Simulation summary

CuLaOTe (P4/nmm); hybrid DFT (HSE06); calculated direct gap Eg^dir 2.17 eV; vs lab value: band gap 2.4 eV (powder, optical measurement)
FeKO2 (I-42d); hybrid DFT (HSE06); calculated direct gap Eg^dir 4.74 eV; density ρ 3.31 g/cm³
HfNaRbF6 (F-43m); hybrid DFT (HSE06); calculated direct gap Eg^dir 9.46 eV
InLiCs2Cl6 (P-3m1); hybrid DFT (HSE06); calculated direct gap Eg^dir 5.06 eV
Ag2SnBr6 (P-31m); hybrid DFT (HSE06); calculated direct gap Eg^dir 2.19 eV
LuOF (P4/nmm); hybrid DFT (HSE06); calculated direct gap Eg^dir 6.40 eV
ScK2IO6 (Fm-3m); DFT-PBE; calculated direct gap Eg^dir 1.61 eV
Eu2H2ICl (P4mm); DFT (r2SCAN); calculated direct gap Eg^dir 0.78 eV